| Formula | Space group | Theory | Result | lab value |
|---|---|---|---|---|
| Ru2GaGe | Fm-3m | r2SCAN meta-GGA | Wulff-shape surface energy Σγ_hkl A_hkl/ΣA_hkl 1.69 J/m^2; equilibrium morphology flatness 1; equilibrium crystal shape (ECS) elongation 1; Wulff crystal sphericity 0.92; formation energy at a particle size of 5 nm -0.117 eV per atom | - |
| α-quartz germanium(IV) oxide | #152 | r2SCAN+U+rVV10 | volume 13.2 A^3/atom | volume = 13.54 Å³/atom (298 K, diffraction) |
| Li4HgCdSn2S8 | #1 | HSE06 hybrid DFT | computed E_g (direct) 2.78 eV; computed E_g (with SOC) 2.77 eV | - |
| 2H-VS2 | P63/mmc | HSE06 hybrid DFT | computed E_g (direct) 0.88 eV | - |
| Mg3In2Cl8 | #194 | r2SCAN+rVV10 | volume 26.4 A^3/atom | - |
| Pb4PtIr3O14 | #166 | r2SCAN meta-GGA | theoretical density 11.11 g/cm³; formation energy with respect to competing phases -4 meV per atom; energy of cohesion 4.61 eV per atom; N(E_F) 0.30 per eV per atom | - |
| Y2ScSi2 | P4/mbm | r2SCAN meta-GGA | formation energy per atom -0.83 eV per atom | - |
| Mg6Ni3CdZn2Sb3Te6 | #156 | r2SCAN+rVV10 | volume 22.4 A^3/atom | - |